We ran N12-SX on HfZr2S6 in R-3 and found that its computed smallest direct gap is 2.407 eV.

We ran AM05 on Ga3NPAs(010) in Imm2 (thickness t = 3.7 Å) and found that its computed smallest direct gap is 0.584 eV.

We ran hybrid DFT (HSE06) on CdZn2Te3(010) in Imm2 (thickness t = 19.7 Å) and found that its computed smallest direct gap is 2.109 eV.

Measurements on bulk PbSe0.5Te0.5 (alloy, Fm-3m) find a band gap of 0.3 eV (300 K, optical gap). We ran HSEsol on Pb2SeTe(110) in Pmn21 (thickness t = 12.6 Å) (remark: doubtful: the cells may differ in a second way, such as a distortion that only some of them made, so their differences needn't come from the stated change) and found that its computed smallest direct gap is 1.119 eV.

We ran hybrid DFT (HSE06) on CsScCdBr6(11-20) in P312 (thickness t = 3.5 Å) and found that its computed smallest direct gap is 4.549 eV.

We ran hybrid DFT (HSE06) on InGa2Al2P5 in Cm and found that its computed smallest direct gap is 2.570 eV.

When low-temperature orthorhombic NaCN(001) in Pmmn (thickness t = 9.7 Å) is calculated with hybrid DFT (HSE06), the computed smallest direct gap is 6.120 eV.

We ran hybrid DFT (HSE06) on In4GaNAs4 in I-4 and found that its computed smallest direct gap is 0.367 eV.